DFT results

Experiment gives GeO2 (phase not stated) a cohesive energy of 5.01 eV per atom (heats of formation). Experiment gives GeO2 (tetragonal, P42/mnm) a density of 6.239 g/cm³ (298 K). At the r2SCAN level, alpha-PbO2-type GeO2 [Pbcn] shows a density ρ of 6.31 g/cm³, a formation energy with respect to competing phases of 36 meV/atom and a cohesive energy per atom of 4.93 eV atom⁻¹.

According to HSE06, Be1 Hg1 Se2 [No. 122] has a calculated direct gap Eg^dir of 1.89 eV, a bandgap calculated with spin–orbit coupling (SOC) of 1.78 eV, a density ρ of 6.85 g/cm³ and a formation energy with respect to competing phases of 34 meV/atom.

At the r2SCAN+rVV10 level, In1 Sc1 Se2 [No. 166] shows a density ρ of 5.26 g/cm³, a formation energy with respect to competing phases of 35 meV/atom and a cohesive energy per atom of 4.42 eV atom⁻¹.

At the r2SCAN level, a (112)-oriented surface of Cu1 Hf1 Si1 [No. 62] shows a workfunction of 4.3 eV.

According to r2SCAN, Sc2NS [P63/mmc] has a bulk elastic modulus of 149 GPa.

In the lab, Ba2SiO4 (Pnma) shows a formation enthalpy of -2272.3 kJ/mol (orthorhombic, 298 K). According to r2SCAN0, orthorhombic Ba2SiO4 has an E_f of -3.3 eV atom⁻¹.

At the r2SCAN level, Ag2 S3 Si1 [No. 9] shows a volume per atom of 21 Å³/atom.

According to r2SCAN, CdGeAsP [I212121] has a net magnetic moment μ of 0.0 Bohr magnetons per atom.

According to ensemble Monte Carlo (on r2SCAN's valleys corrected by HSE06), chalcopyrite ZnGeAs2 has an electron v_avg from x = 0 to 50 nm under an applied field of 100 kV/cm of 3.79 10⁷ cm/s and an electron drift velocity at 100 kV/cm of 0.57 10⁷ cm/s.

At the r2SCAN level, Fe1 Ga1 Mn4 [No. 38] shows an E_f of -0.1 eV atom⁻¹.

At the r2SCAN level, a (11-22)-oriented surface of C1 V3 [No. 182] shows a surface energy per unit area of 3.0 J/m^2.

At the r2SCAN level, P1 Pd5 Sn1 [No. 123] shows a density ρ of 10.35 g/cm³, a formation energy with respect to competing phases of -34 meV/atom, a cohesive energy per atom of 4.42 eV atom⁻¹ and a DOS at the Fermi level of 0.43 per eV per atom.

According to r2SCAN+rVV10, the (20-1) surface of AgCd3Cl8 [C2/m] has a surface energy per unit area of 0.1 J/m^2.

According to r2SCAN, Fe7Ge3 [C2/m] has an elastic shear modulus of 53 GPa and a Young's modulus of 142 GPa.

According to r2SCAN, Pr2Co15Al2 [R-3m] has an elastic shear modulus of 52 GPa and a Young's modulus of 140 GPa.

According to r2SCAN, Cl1 Mo1 O4 Sm1 [No. 12] has a lattice thermal conductivity along the a axis at 300 K from the Boltzmann transport equation with r2SCAN of 1.77 W/m·K, a lattice thermal conductivity along the b axis at 300 K (BTE, r2SCAN) of 1.75 W/m·K, a lattice contribution to the c-axis thermal conductivity at 300 K from Boltzmann transport theory at the r2SCAN level of 1.94 W/m·K, a phonon mean-free-path at a normalised accumulated thermal conductivity of 0.5 at 300 K (Peierls–Boltzmann equation, r²SCAN) of 14.1 nm, a direction-averaged phonon thermal conductivity of the isotopically pure crystal at 300 K from the Boltzmann transport equation with r2SCAN of 1.87 W/m·K and a r2SCAN BTE 4ph share of heat-carrying phonon scattering at T = 300 K of 25.4 %.

According to PBEsol, Bi1 Mg3 Pd4 [No. 166] has an E_f of -0.6 eV atom⁻¹.

According to revTPSS, Pt3 Sc2 Ti1 [No. 71] has a density ρ of 11.55 g/cm³ and a DOS at the Fermi level of 0.50 per eV per atom.

According to Boltzmann equation in r2SCAN+rVV10, with Tm's mass set to 123.2, Sn1 Te1 Tm2 [No. 166] (temperature: 300, mass of: Tm, mass: 123.2) (remark: without scattering by electrons; metallic, and in good metals electrons carry most of the heat; the lattice part leaves out scattering by electrons, so may be too high) has a b-direction κph at 300 K from the Peierls–Boltzmann equation at the r²SCAN level, with one element assigned a different atomic mass of 12.54 W/m·K and a κph ∥ c (300 K, phonon BTE, DFT-r2SCAN, modified mass for one element) of 12.69 W/m·K.

At the DD-r2SCANH with spin-orbit coupling level, O8 Pb1 Sn3 [No. 71] shows a difference between the lowest direct and fundamental band gaps (E_dir − Eg) in DD-r2SCANH of 0.00 eV.

At the r2SCAN level, Ca1 Co2 Si3 [No. 139] (remark: the magnetic order is undecided) shows a net magnetic moment μ of 0.0 Bohr magnetons per atom.

At the r2SCAN level, Nb5Si3B [P63/mcm] shows a second-highest principal plasma energy divided by the highest of 0.87, a solar absorptance αs (flat surface) of 41 %, a T_vis (daylight, 10 nm thick film) of 22 %, a localized surface plasmon resonance quality factor −ε1/ε2 at 300 nm of 0.00, a power reflection coefficient at 300 nm of 46 % and a reflectance difference between polarizations at 300 nm of 1 points.

According to Eliashberg theory (on r2SCAN's linear response, with PBEsol's spin-orbit correction), C5 Ti4 W1 [No. 166] has a r2SCAN superconducting coherence length in the clean limit, including any spin-orbit correction of 126 nm, a r2SCAN λ⟨ω²⟩ with spin-orbit correction where applied of 1022 meV² and a logarithmically averaged phonon energy ħω_log of 23.5 meV.

According to Meep, on r2SCAN, CaPd4Si2 [P42/mnm] has a WGP ER (λ = 365 nm) of 18.7 dB and a wire-grid polarizer transmittance at 365 nm of 63 %.

When Cu3TaS4 (P-43m) is measured, the band gap is 2.75 eV (powder, optical measurement). According to DD-RSH-CAM with spin-orbit coupling, sulvanite-type Cu3TaS4 has a calculated E_gap of 3.6 eV.

According to r2SCAN, Cu2 Pt5 Sn1 [No. 123] has a second-highest principal plasma energy divided by the highest of 0.82, a solar absorptance αs (flat surface) of 38 %, a T_vis (daylight, 10 nm thick film) of 20 %, a localized surface plasmon resonance quality factor −ε1/ε2 at 633 nm of 0.18, a power reflection coefficient at 633 nm of 61 % and a reflectance difference between polarizations at 633 nm of 2 points.

According to r2SCAN, a (211)-oriented surface of Cu3Au-type Ni3In has a workfunction of 4.4 eV.

According to HSE06, Ga2 Ge1 N4 Zn1 [No. 31] has a volume per atom of 11 Å³/atom.

According to HSE06, of the electrons alone, at long wavelengths, N3 Na1 Si2 [No. 36] has a refr. index of 1.957 and a refractive index anisotropy (Δn) of 0.066.

According to r2SCAN, A15 V3As [Pm-3n] has a volume per atom of 13 Å³/atom.

At the r2SCAN+U level, Cu7 Mn11 O24 [No. 1] shows a calculated E_gap of 0.0 eV.

According to r2SCAN, for the best-conducting or the mean polarisation, Li1 Mg1 Zr1 [No. 129] has a lowest plasmon excitation energy (polarization-averaged or polarized along the best-conducting direction) of 12.36 eV.